Calculated properties

| formula | symmetry | system | functional | remark | result | experiment |
|---|---|---|---|---|---|---|
| La₂AgSi | P2₁/m, #11 | - | mBEEF | - | DOS near EF (about ±0.2 eV) 1.006 states/eV per atom | - |
| ScRh2Si | I4/mmm | neutral Sc vacancy, 32-atom cell, from the pure elements | r²SCAN+SOC | doubtful: it includes the strain energy of another functional's geometry | E_form 2.8 eV | - |
| ZnSnO₃ | Pnc2, #30 | - | GW (G₀W₀@PBEsol) | - | calculated max. energy gap near EF 2.335 eV; calculated E_gap (HOMO-LUMO) 2.335 eV | ZnSnO3 (R-3): optical gap = 3.7 eV (at an unstated temperature, by optical absorption) |
| Ca2Cr3O8 | C2/m | neutral Ca vacancy, 26-atom cell | HSE06 hybrid DFT | - | DOS near EF (about ±0.4 eV) 0.022 states/eV per atom; degree of spin polarisation around EF 100 %; total magnetic moment per cell 10 μ_B; largest on-site spin moment 1.864 μ_B | - |
| VGaO₂ | R-3m, #166 | - | r2SCAN meta-GGA | - | volume per atom 11 Å^3/atom | - |
| (110)-oriented La₂PdGa surface | P4/mmm, #123 | 7.7 Å thick film | DFT-LDA | doubtful | DOS near EF (about ±0.2 eV) 0.882 states/eV per atom | - |
| Mg4Au2Sn | R-3m | (10-11) surface, 11.9 Å film | GGA-PBEsol | - | DOS near EF (about ±0.2 eV) 0.360 states/eV per atom | - |
| Hf₂Sn₃Se₁₀ | C2/m, #12 | nanosheet, 2-layer-thick film | HSE06+D3(BJ) | doubtful | EA 6.0 eV | - |
| PtPdSi | Pnma, #62 | Vac_Si⁰, 24-atom simulation cell, with respect to the elemental phases | GGA-PBEsol | - | E_form 2.9 eV | - |
| (11-20)-oriented TaVCrC₂ surface | R3m, #160 | 4.5 Å thick film | HSE06 hybrid DFT | - | DOS near EF (about ±0.2 eV) 0.348 states/eV per atom | - |
| (001)-oriented PuB₁₂ surface | Fm-3m, #225 | 11.1 Å thick film | PET-OMat-S (machine-learned potential) | - | surface energy per unit area 3.4 J m-2 | - |
| (110)-oriented NbWMo₂ surface | F-43m, #216 | 4.5 Å thick film | HSE06 hybrid DFT | - | DOS near EF (about ±0.2 eV) 0.732 states/eV per atom | - |
| (100)-oriented RaBe₂P₂ surface | I4/mmm, #139 | 9.4 Å thick film | HSE06 hybrid DFT | - | calculated band gap 0.7 eV | - |
| Hf₂Fe₂Cu | C2/c, #15 | - | r²SCAN+rVV10 | - | volume per atom 15 Å^3/atom | - |
| Nb2RuSi2 | C2/m | neutral H interstitial, 30-atom cell | r2SCAN meta-GGA | - | calculated E_gap (HOMO-LUMO) 0.000 eV | - |
| LaPd₆Bi | P4/mmm, #123 | Vac_La⁰, 32-atom simulation cell, with respect to the elemental phases | HSE06 hybrid DFT | doubtful: it includes the strain energy of another functional's geometry | E_form 4.9 eV | - |